Calculated properties

compound & space group & functional & volume [Å³ per atom] & measured \\
\hline
CrP (chromium(III) phosphide) & No. 187 & r²SCAN & 12.1 & CrP (Pnma): volume 12.47 Å³/atom (diffraction) \\